Computed values

HfPdPtZn [#216] (on the lattice of MgHfPtPd) was studied in HSE06 hybrid DFT, where its computed E_g equals 0.00 eV.
ordered HgBr₁.₅I₀.₅ [#25] was studied in HLE17, where its computed E_g equals 1.62 eV.
F₆Ge₄S [#146] (at 1.5 GPa) was studied in DFT-LDA, where its computed E_g equals 2.54 eV.
Within CAM-B3LYP, BrCl₃KNa₂Tl [#6] (+3% biaxial strain in the (001) plane, other dimensions held) is found to have a computed E_g of 7.34 eV.
Within TASK, BiO₄Y [#13] is found to have a computed E_g of 1.58 eV.
Within HSE06+D3(BJ), ordered ZrS₂Br₁.₅Cl₀.₅ [#1] is found to have a computed E_g of 2.26 eV.
BaYNO [P4/mmm] was studied in TPSS (remark: doubtful: the gap is so narrow that the bands may be crossed or inverted), where its computed E_g equals 0.02 eV.
Hf3PbO8 [Immm] (-1% biaxial strain in the (001) plane) was studied in HSE12, where its computed E_g equals 3.62 eV.
AuCuSr₂ [#160] was studied in HSE06 hybrid DFT, where its computed E_g equals 0.00 eV.
Within SCAN, AlN₃Sc₂ [#164] (-1% biaxial strain in the (0001) plane) is found to have a computed E_g of 0.76 eV.
ordered Ge₀.₂₅Si₀.₇₅ [#63] (-0.75% biaxial strain in the (001) plane) was studied in evGW@r2SCAN, where its computed E_g equals 1.03 eV.
Within B3LYP, AgCuSe₃Si [#4] is found to have a computed E_g of 1.73 eV.
Bi₂BrO₄Tm [#123] (-1.5% biaxial strain in the (001) plane) was studied in HISS (remark: doubtful: the run may have ended in a false, metastable or unconverged electronic or spin state), where its computed E_g equals 0.00 eV.
ordered In₀.₄Al₀.₆As₀.₆Sb₀.₄ [#44] was studied in DD-r2SCANH+SOC, where its computed E_g equals 1.01 eV.
MgNaO₂Rb [#15] (+3% biaxial strain in the (001) plane, other dimensions held) was studied in HSE06 hybrid DFT, where its computed E_g equals 3.90 eV.
Ag₃F₇Ti [#160] was studied in GW (G0W0 from r2SCAN), where its computed E_g equals 3.58 eV.
Within HSE06+D3, H₃S₂ [#1] is found to have a computed E_g of 5.20 eV.
CuNiSb₂ [#164] (+2% biaxial strain in the (11-20) plane) was studied in HSE06 hybrid DFT, where its computed E_g equals 0.00 eV.
Within DFT-LDA, FrLuO2 [P63/mmc] is found to have a computed E_g of 2.31 eV.
Within LDA+SOC, ordered Hf₀.₂₅Ti₀.₇₅C [#65] is found to have a computed E_g of 0.00 eV.
Within HSE06 hybrid DFT, Ce₂O₂Te [#164] (remark: doubtful) is found to have a computed E_g of 1.83 eV. Measurements on Ce2O2Te (I4/mmm) find an optical gap of 2.1 eV (roughly, at an unstated temperature, from a diffuse-reflectance Tauc plot, on a powder).
Within DFT (PBEsol), AlIn₃N₃P [#156] is found to have a computed E_g of 0.00 eV.
Within HSE06 hybrid DFT, ordered Ge₀.₅Si₀.₅O₂ [#109] (-1% uniaxial strain along [110]) is found to have a computed E_g of 5.33 eV.
Br₆SrTh [#148] (on the lattice of SrThCl6) was studied in revTPSS, where its computed E_g equals 4.24 eV.
TiZrS3Se [Cm] (on the lattice of HfZrS3Se) was studied in HSE06+D3(BJ), where its computed E_g equals 1.02 eV.
Within mBEEF, Sn5Si2C [P3m1] is found to have a computed E_g of 0.00 eV.
stannite-type CdCu₂SiTe₄ (+1.5% biaxial strain in the (001) plane, other dimensions held) was studied in evGW@r2SCAN, where its computed E_g equals 1.03 eV.
Within HISS, AsCuTe [#31] is found to have a computed E_g of 0.00 eV.
Within HSE06 hybrid DFT, BeSTe₂Zn₂ [#186] (+3% biaxial strain in the (11-20) plane, other dimensions held) is found to have a computed E_g of 1.22 eV.
Within SOGGA, AuPtRuV [#47] (-1.5% biaxial strain in the (100) plane) is found to have a computed E_g of 0.00 eV.
Within r2SCAN0, MgCdTe2 [R3m] (-1% uniaxial strain along [0001]) is found to have a computed E_g of 3.11 eV.
Within DFT-LDA, GaLaZn [#44] is found to have a computed E_g of 0.00 eV.